First-principles data

Q: What does DFT-PBE give for BiBa2 (I4/mmm) (ε_biax = +2% in the (001) plane)?
A: The cell length a is 5.480 angstrom, the unit cell dimension c is 19.14 angstrom, the ρ is 5.588 g/cc, the avg. NN distance rNN is 3.633 angstrom, the minimum distance from Ba to its nearest neighbors is 3.574 angstrom and the d_max from Ba to its first coordination shell is 4.721 angstrom.

Task: estimate the LDA+U result for SnOS (P4/nmm).
Answer: D(E) averaged from about 0.2 eV below to about 0.2 eV above EF 0.434 states/eV per atom

Task: estimate the MACE-MPA-0 (machine-learned potential) result for GeTiO4 (F-43m).
Answer: cell volume per atom 23.1 Å³/atom

Q: What does PBE+D3 give for PbAu2S3 (Cc) (+1% uniaxial deformation along [010])?
A: The calculated lowest direct band-gap energy E_dir is 0.357 eV.

Task: estimate the HSE06@PBE result for AlGaAsSb (P3m1) (-1.6% uniaxial deformation along [0001]).
Answer: calculated lowest direct band-gap energy E_dir 0.726 eV

Q: What does mBJ give for CoCdTe2 (P-4m2)?
A: The net magnetic moment μ is 0.00 Bohr magnetons per atom.

Task: estimate the DFT-PBEsol result for InPdLi2 (F-43m).
Answer: cell length a 6.311 angstrom, ρ 6.212 g/cc and avg. NN distance rNN 2.733 angstrom

Q: What does DFT-PBE give for rhombohedral CsGeCl3 (R3m) (-1.5% biaxial strain in the (0001) plane) (remark: without LO-TO splitting)?
A: The highest optical phonon frequency at Γ is 225 cm-1.
In the lab, unstrained CsGeCl3 (R3m) shows a highest zone-centre phonon of 237 cm⁻¹ (powder, unpolarised Raman).